Calculated properties

Compound	Space group	System	Functional	Result	expt.
Ta3TiW2C3	P3m1	-	r2SCAN	enthalpy of formation -0.51 eV/atom	-
rhombohedral AuCsF$_{6}$	No. 148	-3% biaxial (10-10) strain at constant perpendicular cell length	vdW-DF-C09	calculated E$_{g}$^dir 1.872 eV	-
Cs2RbTlCl4	I4/mmm	-1% uniaxial strain along [001]	r2SCAN+D3(BJ)-ATM	strain-induced change in total energy 0.496 meV atom⁻¹; axial stress under uniaxial loading (tensile positive) -0.427 GPa	-
trigonal WVN	No. 157	-	PBEsol	enthalpy of formation -0.69 eV/atom	-
trigonal Zr$_{2}$S	No. 164	-	HSE06	calculated energy gap 0.00 eV	-
scheelite-type MoBaO$_{4}$	-	-	r2SCAN+SOC	cell volume per atom 16.8 Å^3/atom	volume = 16.67 Å³/atom (298 K, diffraction)
trigonal V$_{2}$ZrTiN$_{4}$	No. 156	lattice parameters set to TiNbV$_{2}$N$_{4}$ values	HSE06	calculated energy gap 0.00 eV	-
tetragonal Al$_{6}$PAs$_{3}$Sb$_{2}$	No. 115	-	PBEsol	shear sound speed (polycrystalline) 3.095 km/s; Debye characteristic temperature from elastic data 353.7 K	-